| Crystal | Symmetry | System | Theory | Result | experiment |
|---|---|---|---|---|---|
| CsTlSn2Te6 | P1 | temperature: 200 | DFT (r2SCAN) | lattice thermal conductivity along c at 200 K by the Boltzmann equation in r2SCAN 0.34 W/(m K) | - |
| Y3Rh4Si4 | I-43m | - | DFT (r2SCAN) | volume 18.3 Å³/atom | - |
| Mg2Co5NiC2 | P4/mmm | - | DFT (r2SCAN) | density 6.62 g/cm³; energy above competing phases 53 meV/atom; cohesive energy 4.68 eV/atom; states at Fermi level 0.25 per eV per atom | - |
| brucite Mg(OH)2 | P-3m1 | - | DFT (r2SCAN) | calculated band gap 5.19 eV | - |
| KBS2O8 | P-4 | - | DFT (r2SCAN) | density 2.49 g/cm³; energy above competing phases 88 meV/atom; cohesive energy 4.66 eV/atom | - |
| Mn3CoSb2 | R3m | - | DFT (r2SCAN) | largest atomic moment 4.07 μB; magnetisation 0.66 T; size of the spin polarisation at Fermi level 63 %; lead of parallel spins over the best other order -93.7 meV per magnetic atom | - |
| La2RhSi3 | Fmmm | - | DFT (r2SCAN) | net magnetic moment 0.00 μB/atom | - |
| Rb2Mn8Se9 | C2/m | - | DFT (PBE) | density 3.77 g/cm³; cohesive energy 3.62 eV/atom | - |
| LuPtSi | Pnma | - | DFT (r2SCAN) | formation energy -1.27 eV/atom | - |
| CdAs | P42/mnm | - | r²SCAN+rVV10 | formation energy -0.12 eV/atom | - |
| SrCa2ThS4 | P63/mmc | - | r²SCAN+rVV10 | formation energy -2.33 eV/atom | - |
| Au2Be | I4/mmm | - | DFT (r2SCAN) | formation energy -0.12 eV/atom | - |
| Li3SrMnN3 | R-3 | - | DFT (r2SCAN) | calculated band gap 1.39 eV | band gap 1.11 eV (powder, diffuse reflectance) |
| Ba2CrRuO6 | R-3m | transition: Curie | PBE force theorem, mean field | mean-field Curie temperature by the force theorem 882 K | - |
| Fe4Co3Ni | R-3m | - | DFT (r2SCAN) | net magnetic moment 2.16 μB/atom | - |
| VP2O7 | P-1 | - | DFT (PBE) | formation energy -2.13 eV/atom | - |